formula	symmetry	system	functional	remark	result	expt.
MnSb4Se7	C2/m	uud spin arrangement	LDA+U	-	maximum local spin moment 4.439 μB	-
Ni2GeO4	Fd-3m	-	r2SCANh	-	maximum local spin moment 1.705 μB	ordered moment 2.2 μB (cubic, for Ni, 4.2 K)
rubidium chromium iodide (RbCrI3)	C2/m	moments aligned ferromagnetically	HLE16	-	maximum local spin moment 4.126 μB	-
SbNiO3	Pnma	-	HSE	not the ground state	maximum local spin moment 1.711 μB	-
manganese tungsten oxide (Mn3WO6)	R-3	-1% strain applied along the [11-20] axis	Hartree-Fock	not the ground state	maximum local spin moment 4.729 μB	unstrained Mn3WO6 (Ni3TeO6-type, R3): ordered moment 4.4 μB (for Mn, 5 K, neutron powder diffraction)
CoAg3Cu2 intermetallic	C2/m	spiral magnetic structure, 120° turn angle	GGA-PBEsol	-	maximum local spin moment 1.470 μB; DOS near E_F (about ±0.4 eV) 0.782 states/eV per atom	-
cobalt chromium gallium oxide (Co2CrGaO6)	R3	-	HSE12s	-	maximum local spin moment 2.864 μB; median photon energy of the optical transitions 5.946 eV	-
calcium chromium oxide (Ca2CrO4)	I4/mmm	moments aligned ferromagnetically	HSE	-	maximum local spin moment 1.880 μB	-
HgMn2MgSTe3	Pm	-	HSE	not the ground state	maximum local spin moment 4.512 μB	-
rambergite (manganous sulfide)	-	up-down-up-down spin configuration	BLYP	-	maximum local spin moment 4.484 μB; relative total energy (ferromagnetic start = 0) -176.9 meV per Mn atom	MnS (wurtzite, P63mc): ordered moment 5 μB (for Mn)
barium iron tantalum oxide (Ba3FeTa2O9)	P-3m1	ε_biax = +3% in the (0001) plane, all other strains zero	HSE	-	maximum local spin moment 3.712 μB	-
MnNiGe	P63/mmc	spins parallel	HSE	-	maximum local spin moment 3.851 μB	-
rubidium copper chromium chloride (Rb2CuCrCl6)	P-3m1	uud spin arrangement	DFT-LDA	-	maximum local spin moment 2.535 μB; E − E(FM start) -2.762 meV per Cr atom	-
barium chromium niobium oxide (Ba2CrNbO6)	Fm-3m	+1.6% strain applied along the [111] axis	WC	not the ground state	maximum local spin moment 2.541 μB; magnetocrystalline anisotropy energy (positive for an easy axis) -0.003 meV per atom; magnetocrystalline anisotropy energy density (positive for an easy axis) -0.037 MJ/m³; orbital magnetic moment of the most magnetic element -0.042 μB; strain energy E_s 2.628 meV per atom; applied uniaxial stress (σ > 0 for tension) 4.225 GPa	-
C8H32B6CrO2	P2_1/c	pressurized to 6 GPa	r2SCAN+SOC	not the ground state; doubtful: the run may have ended in a false, metastable or unconverged electronic or spin state	maximum local spin moment 1.971 μB; maximum absolute site-resolved orbital moment m_orb 0.009 μB	-
BaFe2P4O14	C2/c	-	r²SCAN	not the ground state	maximum local spin moment 4.231 μB	-
LuCo intermetallic	Pm-3m	-	DFT-LDA	-	maximum local spin moment 0.375 μB	-
SrMnIn3 intermetallic	Pm-3m	ε = +2% along [001], all other strain components zero	GGA-PBEsol	-	maximum local spin moment 2.399 μB; strain energy E_s 4.170 meV per atom; applied uniaxial stress (σ > 0 for tension) 2.629 GPa	-
Mn2Cl2BrI	R3m	ε = +1% along [0001], all other strain components zero	HSE	-	maximum local spin moment 4.583 μB	-
VSSe	Cm	moments aligned ferromagnetically	MS0	-	maximum local spin moment 1.115 μB	-
manganese iron sulfide (MnFeS2)	P-4m2	-	HSEsol	doubtful	maximum local spin moment 3.880 μB	-
SrMnSb2	P4/nmm	-	PBEsol+SOC	-	maximum local spin moment 3.752 μB; maximum absolute site-resolved orbital moment m_orb 0.043 μB	SrMnSb2 (orthorhombic Pnma): ordered moment 3.8 μB (for Mn, neutron diffraction)
rubidium hexafluororuthenate(V)	R-3m	-	HSE	-	maximum local spin moment 2.279 μB	-
cesium lithium chromium fluoride (Cs2LiCrF6)	P-3m1	-	PBE0-1/3	-	maximum local spin moment 2.865 μB	-